{"compound": "WMo₃C₄", "space_group": "#25", "method": "r2SCAN meta-GGA", "formation energy [eV atom⁻¹]": -0.2}
{"compound": "Hf2Zr4Ni3Ru3", "space_group": "I4/mmm", "method": "HSE06 hybrid DFT", "formation energy [eV atom⁻¹]": -0.6}
{"compound": "3R-silver indium oxide", "lab value": "highest zone-centre phonon 614 cm⁻¹ (3-layer polytype, powder, Raman)", "method": "HSEsol", "remark": "without LO-TO splitting", "highest-frequency Γ mode without LO–TO splitting [cm⁻¹]": 638}
{"compound": "VSiW", "space_group": "#107", "method": "SCAN+rVV10", "formation energy [eV atom⁻¹]": -0.2}